First-principles data

InGaNAs (P3m1), neutral O interstitial, 36-atom cell, from the pure elements by SevenNet-0 (machine-learned potential) -> defect formation enthalpy ΔH_f -1.12 eV
FeNiB2 (010) surface (Pmc2_1), 3.9 Å film by LDA (remark: doubtful) -> surface formation energy 3.35 J m⁻²
K4AgAuP2 (C2/m) by AM05 -> calculated energy band gap 1.02 eV
hafnium diboride (HfB2) (Cmmm) by PBE -> V/N 9.9 Å³ per atom [experimental value: HfB2 (P6/mmm): volume 9.90 Å³/atom (diffraction)]